At the r²SCAN level, the (110) surface of RhPt5 (P4/mmm) (7.8 Å film) shows a work function of 5.6 eV. According to r²SCAN, I<sub>2</sub>Nb<sub>5</sub>Se<sub>24</sub>Ta (No. 66) has an electron effective mass of 0.51 m_e. According to HSE06, v<sub>Hg</sub>[0] in HgMnSe<sub>2</sub> (No. 194) (supercell size: 32 atoms) has a total spin magnetic moment of the cell of 24 μ_B and a largest local spin magnetic moment μ<sub>spin</sub> of 3.722 μ_B. At the PBEsol level, Ga<sub>In</sub> (next to 4 Au, 3 Sb and 3 Sn) in Au<sub>4</sub>In<sub>3</sub>Sb<sub>4</sub>Sn (No. 8) (1 in every 9 substituted) shows a substitution energy E<sub>sub</sub> of 0.1 eV. According to MACE-MPA-0 (machine-learned potential), Ac<sub>3</sub>Cs<sub>4</sub>Te<sub>8</sub>Y (No. 12) has an aggregate shear-wave velocity V<sub>S</sub> of 1.607 km s⁻¹ and a Debye temperature (elastic) of 149.3 K. According to PET-OMat-S (machine-learned potential), CoFeZn (No. 107) has a bulk elastic modulus of 144 GPa. According to PBEsol, Mo<sub>8</sub>Pt<sub>3</sub>W (No. 10) has a mean density of states in a window of roughly ±0.4 eV centred on E<sub>F</sub> of 0.833 states/eV per atom. At the PBEsol level, a (11-20)-cut slab of LiSe<sub>2</sub>Zr (ca. 11 Å thick, outermost selenium exchanged for sulfur) shows a work function of 3.9 eV. According to PBEsol, the (11-20) surface of SrPb2Te3 (P-3m1) (6.9 Å film) has a valence band maximum below the vacuum level of 4.2 eV. According to HSE06, NbN (niobium nitride) (No. 109) has a theoretical electronic band gap of 0.9 eV. Experiment gives NbN (phase not stated) a band gap of 0 eV (a metal, no gap). According to PBEsol, the FeMn (11-20) surface (No. 187) (6.1 Å thick film) (remark: doubtful) has a net magnetization of 0.8 μB per atom. According to r²SCAN, the (010) surface of Ti2TaRu3 (Cmmm) (6.5 Å film) has a mean density of states in a window of roughly ±0.2 eV centred on E<sub>F</sub> of 0.779 states/eV per atom. At the PBEsol level, Ga<sub>Al</sub>[0] (site 5 of 5) in Al<sub>12</sub>GaZn<sub>3</sub> (No. 123) (pure-element reservoirs, 32-atom supercell) shows an E<sub>form</sub> of 0.1 eV. According to HSE06, the GaRhRuTa (100) surface (No. 119) (4.1 Å thick film) has a mean density of states in a window of roughly ±0.2 eV centred on E<sub>F</sub> of 0.664 states/eV per atom. At the r2SCAN+SOC level, the (100) surface of Hf2CuGe2 (C2/m) (8.9 Å film) shows a surface energy σ of 1.9 J/m2. According to PBEsol, the (10-11) surface of YScO3 (R-3) (13.6 Å film) has a valence band maximum below the vacuum level of 4.7 eV. At the r²SCAN level, the As<sub>2</sub>BaLaNi<sub>2</sub> (11-20) surface (No. 164) (8.2 Å thick film) shows a work function of 3.2 eV. According to HSE06, the (110) surface of Ti2W (I4/mmm) (13.5 Å film) has a mean density of states in a window of roughly ±0.2 eV centred on E<sub>F</sub> of 1.002 states/eV per atom. According to r2SCAN+SOC, B<sub>i</sub>[0] in GeLa<sub>2</sub>Rh (No. 38) (supercell size: 24 atoms) has a mean density of states in a window of roughly ±0.4 eV centred on E<sub>F</sub> of 0.674 states/eV per atom. According to r²SCAN, the AlB2-type tantalum diboride (10-11) surface (No. 191) (16.6 Å thick film) has a surface energy σ of 1.5 J/m2. According to PBEsol, B<sub>i</sub>[0] in B<sub>2</sub>O<sub>5</sub>SrZn (No. 5) (supercell size: 27 atoms) has a total spin magnetic moment of the cell of 1 μ_B and a largest local spin magnetic moment μ<sub>spin</sub> of 0.134 μ_B. According to rev-vdW-DF2, a free-standing 2D crystal of CrS<sub>8</sub>Sb<sub>3</sub> (No. 166) (number of layers: 2) has a work function of 5.6 eV. According to HSE06, Ag<sub>Li</sub> (site 2 of 2) in Föppl-structure lithium peroxide (1 in every 16 substituted) has a theoretical maximum gap around the Fermi energy of 3.568 eV and a theoretical HOMO-LUMO gap of 3.568 eV. Measurements on undoped LiO (P63/mmc) find an optical gap of 3.0 eV (powder, 295 K, UV/Vis diffuse reflectance). According to PBEsol, the At<sub>6</sub>Cs<sub>2</sub>Po (111) surface (No. 225) (13.8 Å thick film) has a valence band maximum below the vacuum level of 5.3 eV. At the PBEsol level, Ca<sub>4</sub>Se<sub>3</sub> (No. 166) shows an E<sub>f</sub> of -1.7 eV per atom. At the HISS level, Br<sub>Cl</sub> (5-fold site) in Cl<sub>3</sub>CuFr (No. 15) (1 in every 18 substituted) (remark: doubtful) shows a theoretical maximum gap around the Fermi energy of 3.323 eV. According to PBEsol, the BaS<sub>3</sub>Sn (001) surface (No. 62) (14.5 Å thick film) has an electron affinity of 3.9 eV. At the PBEsol level, the GeHfPt (001) surface (No. 62) (19.1 Å thick film) shows a theoretical electronic band gap of 0.0 eV. According to PBEsol, Nb substituting for Mo in Ti3MoRuCo (P4mm) (1 in 4) has a mean density of states in a window of roughly ±0.4 eV centred on E<sub>F</sub> of 0.812 states/eV per atom. At the LDA level, Pd<sub>Se</sub>[0] (3-fold site) in a sheet of Pd<sub>2</sub>Se<sub>3</sub> (supercell size: 20 atoms) (remark: doubtful) shows an electron affinity of 4.9 eV. At the HSE06 level, Mo<sub>i</sub>[0] in IMo<sub>3</sub>Se<sub>3</sub> (No. 148) (supercell size: 28 atoms) (remark: doubtful: the average over energy may be far from the value at the Fermi level itself, and can even change the other way) shows a mean density of states in a window of roughly ±0.4 eV centred on E<sub>F</sub> of 0.153 states/eV per atom. At the PBEsol+DMFT level, v<sub>Fe</sub>[0] (14-fold site) in AlCoFe<sub>4</sub> (No. 123) (supercell size: 24 atoms) shows a maximum long-time d-shell magnetic moment in the paramagnetic phase of 2.430 μ_B and a largest instantaneous d-electron local moment of 2.703 μ_B.